Computed values

- CaF2 (space group P42/mnm): HSE06+BSE BSE refractive index at 589 nm 1.462 [observed: CaF2 (fluorite): refractive index 1.434 (single crystal, average index)]
- ZnGaAlO4 (space group Imma): G0W0+BSE BSE refractive index at 589 nm 1.881
- BaY2O4 (space group Fd-3m): HSE06+BSE BSE refractive index at 589 nm 2.030
- Lu2Ge2O7 (space group C2/m): HSE06+BSE BSE refractive index at 589 nm 1.914
- CaZnCl4 (space group I4_1/a, #88): HSE06+BSE BSE refractive index at 589 nm 1.961
- K2NiF4-type Ca2SiO4: HSE06+BSE BSE refractive index at 589 nm 1.944 [observed: Ca2SiO4 (larnite): refractive index 1.715 (at 589 nm, single tabulated value)]
- Mg5SSe4 (space group I-4, #82): HSE06+BSE BSE refractive index at 589 nm 2.367
- Mg4SiGeO8 (space group F-43m, #216): HSE06+BSE BSE refractive index at 589 nm 1.785
- RaCaScSbO6 (space group F-43m): HSE06+BSE BSE refractive index at 589 nm 2.108
- Mg2HfGeO6 (space group R3, #146): G0W0+BSE BSE refractive index at 589 nm 1.954
- Mg3CdSe4 (space group P-43m): HSE06+BSE BSE refractive index at 589 nm 2.622
- Al2Ge2O7 (space group C2/c, #15): HSE06+BSE BSE refractive index at 589 nm 1.783
- perovskite LaScO3: HSE06+BSE BSE refractive index at 589 nm 2.170 [observed: LaScO3 (Pnma): refractive index 2.11 (film, ellipsometry at 400 nm)]
- rhombohedral LaAlO3 (space group R-3c): HSE06+BSE BSE refractive index at 589 nm 2.143 [observed: refractive index 2 (single crystal, at 611 nm)]
- Ca4SiGeO8 (space group Cmmm): HSE06+BSE BSE refractive index at 589 nm 1.971
- SiCN2 (space group Pmn2_1, #31): HSE06+BSE BSE refractive index at 589 nm 2.334